{"compound": "K", "space_group": "Im-3m", "system": "(111)-oriented surface, 16.6 Å thick film", "method": "PBE", "remark": "doubtful: the k-mesh, or the interpolation on it, may be too coarse", "density of states N(E) averaged over approximately E_F ± 0.2 eV [states/eV per atom]": 0.903}
{"compound": "InAuPdSn", "space_group": "P3m1", "method": "PBEsol", "density of states N(E) averaged over approximately E_F ± 0.2 eV [states/eV per atom]": 0.506, "average v_F [10⁵ m/s]": 7.896}
{"compound": "VSe2", "space_group": "P-3m1", "method": "PBE+D3(BJ)", "mean atomic volume [Å³ per atom]": 18.8}
{"compound": "wakefieldite (YVO4)", "system": "(110)-oriented surface, 10.1 Å thick film", "method": "PBEsol", "electron affinity χ [eV]": 4.83}
{"compound": "MgZn5S3Te3", "space_group": "P31m", "method": "r2SCAN", "mean atomic volume [Å³ per atom]": 24.6}
{"compound": "rock-salt LaAs", "space_group": "Fm-3m", "system": "(001)-oriented surface, 12.2 Å thick film", "method": "revPBE", "WF [eV]": 3.44}
{"compound": "chalcopyrite MgSiN2", "space_group": "I-42d", "method": "rSCAN", "calculated widest DOS gap near the Fermi level E_F [eV]": 4.053, "calculated E_gap (HOMO-LUMO) [eV]": 4.053, "experiment": "MgSiN2 (Pna21): band gap 5.6 eV (X-ray emission and absorption)"}
{"compound": "NbW2MoS8", "space_group": "Pmm2", "system": "neutral niobium-on-sulfur antisite defect (next to 2 Mo and 1 W), 24-site supercell", "method": "PBE+D3(BJ)", "remark": "doubtful", "density of states N(E) averaged over approximately E_F ± 0.4 eV [states/eV per atom]": 0.262}
{"compound": "Ge2SbAuTe5", "space_group": "P3m1", "method": "PBE", "heat of formation [eV/atom]": -0.04}
{"compound": "GdScO3", "space_group": "Pnma", "system": "(001) surface, 10.9 Å film", "method": "r2SCAN", "largest atomic spin magnetic moment [Bohr magnetons]": 6.870}
{"compound": "Ag2CuSn", "space_group": "P2_1/m", "method": "LDA", "density of states N(E) averaged over approximately E_F ± 0.2 eV [states/eV per atom]": 0.245}
{"compound": "ordered WSe1.5Te0.5", "space_group": "P3m1", "system": "antimony on the tellurium site, site fraction 1/4", "method": "PBEsol", "remark": "doubtful: the moment doesn't fit the electron count, so bands are partly filled on this k-mesh", "calculated widest DOS gap near the Fermi level E_F [eV]": 0.641, "calculated E_gap (HOMO-LUMO) [eV]": 0.000}
{"compound": "BiSbSeTe2", "space_group": "R3m", "method": "PET-MAD-S 1.6+D3(BJ) (machine-learned potential)", "arithmetic mean of the Voigt and Reuss shear moduli [GPa]": 17.25, "isotropic Young's modulus in the Voigt–Reuss–Hill (VRH) scheme [GPa]": 43.91, "C11 [GPa]": 65.40, "C12 [GPa]": 20.85, "C13 [GPa]": 22.15, "C33 [GPa]": 38.25}
{"compound": "NiCu", "space_group": "P-6m2", "system": "(11-20)-oriented surface, 7.4 Å thick film", "method": "PBE", "remark": "doubtful", "density of states N(E) averaged over approximately E_F ± 0.2 eV [states/eV per atom]": 0.930, "spin polarisation near the Fermi level [%]": -55.42}
{"compound": "ordered Sr0.5Ca0.5CO3", "space_group": "R-3", "method": "PBEsol", "mean atomic volume [Å³ per atom]": 13.2, "experiment": "Sr0.5Ca0.5CO3 (Pmc21): volume 12.24 Å³/atom (diffraction)"}
{"compound": "ZrV2O6H2", "space_group": "P-3m1", "method": "HSE03", "calculated band gap [eV]": 3.87}